formula, symmetry, case, observed, method, volume per atom [A^3/atom]
layered LiVS₂, -, -, volume 15.19 Å³/atom (diffraction), LDA, 14
AgCuN, P6₃/mmc, -, -, PBE, 13
Bi2Te3-type In₂Te₃, -, -, In2Te3 (F-43m): volume 35.18 Å³/atom (diffraction), r2SCAN+D3(BJ), 31
ScBN2, Cm, at 12 GPa, -, rev-vdW-DF2, 9
Zr₂CrSi₆, C222, -, -, PBE, 15
TiGeSi₂O₈, P3m1, under an applied pressure of 15 GPa, -, rigid-ion Morse (force field), 17
BaCaTi₂O₆, Fm-3m, -, -, LDA, 12
NbAs₂, I4/mmm, -, "NbAs2 (C2/m): volume 18.01 Å³/atom (295 K, diffraction)", PBEsol, 16